Compound; Symmetry; Case; Theory; Remark; Result; experiment
K2TaNbO6; #123; under uniaxial strain of +1.5% in the [100] direction; PET-OMat-S (machine-learned potential); -; volume 13.3 Å³/atom; -
GaInN2; #123; -; WC; doubtful; density of states within about 0.2 eV of the Fermi level 0.124 states/eV per atom; -
MgCdZn2Te4; #8; -1.5% (001) biaxial strain; DFT (LDA); -; volume 29.7 Å³/atom; -
ZrSnSe2Te2; -; two-dimensional crystal, isotropic in-plane strain of +1.5%; MACE-MPA-0 (machine-learned potential); -; "energy relative to the unstrained cell 3.755 meV/atom; mean in-plane stress, positive in tension 0.834 N/m"; -
InGa3N4; #8; -3% (100) biaxial strain; GFN1-xTB (tight binding); -; "energy relative to the unstrained cell 15.24 meV/atom; mean in-plane stress, positive in tension -6.088 GPa"; -
Sn5S7Se3; #156; ordered P3m1 structure with 10% unlike-atom pairs; PET-MAD-S 1.6+D3(BJ) (machine-learned potential); -; energy relative to the P3m1 order with 30% unlike pairs -1.704 meV/atom; -
HfTiTe4; #164; -; PBE+D3(BJ); -; energy of formation -0.75 eV/atom; -
CdFeTe3O8; #5; -; PBE+U; -; volume 17.1 Å³/atom; -
TiPtPd2Si4; #6; -; DFT-PBEsol; -; "density 8.058 g/cm³; mean distance to the nearest neighbour 2.482 Å; lattice constant a 5.821 Å; lattice constant b 3.101 Å; lattice constant c 6.486 Å; β of the conventional cell 90.42 °"; -
GeTa2C2Sn; P3m1; -; PET-MAD-S 1.6 (machine-learned potential); -; bulk modulus 141 GPa; -
Li2ZrWO6; #146; -; DFT-PBEsol; -; hole mass (harmonic mean over directions) 2.215 m_e; -
tetragonal PbVO3; -; -; rev-vdW-DF2; -; volume 13.5 Å³/atom; volume 13.49 Å³/atom (293 K, diffraction)
LaYS3; #156; under uniaxial strain of +2.4% in the [0001] direction; DFT-PBE; -; volume 25.4 Å³/atom; -
cristobalite-type BPO4; #82; +1.6% (001) biaxial strain; DFT-PBEsol; -; "energy relative to the unstrained cell 0.903 meV/atom; mean in-plane stress, positive in tension 1.304 GPa"; -
Hf3S5Te; -; two-dimensional crystal; DFT-PBE; -; "lattice constant a 6.401 Å; mean distance to the nearest neighbour 2.587 Å; height between the outermost atoms 3.326 Å"; -
GaN; -; two-dimensional crystal; PET-OMAD-S (machine-learned potential); -; energy of formation -0.17 eV/atom; -
Sc8P3I3; #12; under uniaxial strain of -1.5% in the [001] direction; DFT-PBE; -; "lattice constant a 25.62 Å; lattice constant b 3.764 Å; lattice constant c 6.966 Å; density 4.190 g/cm³; mean distance to the nearest neighbour 2.697 Å; shortest distance from Sc to its first shell of neighbours 2.592 Å"; -
ScInN2; #115; -; DFT-PBE; -; bulk modulus 130 GPa; -
Zr4Al3; #191; +2.4% (0001) biaxial strain; LAK; -; computed band gap 0.00 eV; unstrained Zr4Al3 (P6/mmm): band gap 0 eV (metallic, no gap)
Si7C; #215; +5.4% shear deformation between [110] and [001]; PET-OMat-S (machine-learned potential); -; "energy relative to the unstrained cell 11.97 meV/atom; shear stress 3.978 GPa"; -
wurtzite InP; -; -; DFT-PBE; -; bulk modulus 59 GPa; InP (F-43m): bulk modulus 71 GPa (from measured elastic constants)
GeO2; #194; -; AM05; -; computed band gap 2.96 eV; GeO2 (rutile, P42/mnm): band gap 4.68 eV (10 K, optical absorption)
RbCrMo2O8; P-3; -; PBE+U; -; volume 18.3 Å³/atom; -
GeSiO4; #109; +0.5% (001) biaxial strain; rigid-ion Morse (force field); -; "energy relative to the unstrained cell 0.611 meV/atom; mean in-plane stress, positive in tension 2.168 GPa"; -
SnTe; #194; -; rev-vdW-DF2; -; volume 40.4 Å³/atom; SnTe (Fm-3m): volume 31.55 Å³/atom (diffraction)
CoAgAl; #156; +1.6% (0001) biaxial strain; DFT-r2SCAN; -; volume 14.7 Å³/atom; -
HT-LiCoO2; -; -1% (11-20) biaxial strain; DFT-PBEsol; -; mean electron mass 1.52 m_e; -
HfW2N3; #10; -; DFT-PBE; doubtful: it relaxed to a cell whose proportions differ from the given one's by over 8%; volume 10.7 Å³/atom; -
Hf2Sn3O10; #166; -; SevenNet-l3i5 (machine-learned potential); -; energy of formation -2.21 eV/atom; -
V3Co20B6; Fm-3m; -; DFT-PBE; -; energy of formation -0.28 eV/atom; -
KLaTi2O6; #123; +1.2% shear deformation between [100] and [001]; DFT-PBEsol; without LO-TO splitting; top optical phonon 736 cm-1; -
GeSi3O8; #44; -; rigid-ion Morse (force field); -; energy relative to the Cmmm order 0.183 meV/atom; -